Calculated properties

Mn₃Ni (P6₃/mmc), (0001) face, 5.9 Å slab / LDA (remark: doubtful) / net magnetization 0.72 μ_B/atom
CdCl2-type CoCl₂, 2D sheet, 1-layer-thick film / mTASK / net magnetization 1.00 μ_B/atom
Mn2FeSn (Cmcm) / r²SCAN / net magnetization 1.96 μ_B/atom [measured: Mn2FeSn (alloy, P63/mmc): saturation moment per atom = 1.045 μB (5 K, neutron powder diffraction)]
Sc₅MnCu₄ (P4/mmm), (110) face, 9.0 Å slab / r²SCAN / net magnetization 0.27 μ_B/atom
GdCuO₂ (R3̄m), (112̄0) face, 3.6 Å slab / HISS / net magnetization 1.75 μ_B/atom
NpPd₂Si₂ (I4/mmm) / HSE06 (remark: not the ground state) / net magnetization 0.85 μ_B/atom
KCrOsO6 (P312), (11-20) surface, 10.2 Å film / GGA-PBEsol (remark: not the ground state) / net magnetization 0.22 μ_B/atom
YMn2Si2 (I4/mmm), (100) surface, 3.8 Å film / HSE12 / net magnetization 1.59 μ_B/atom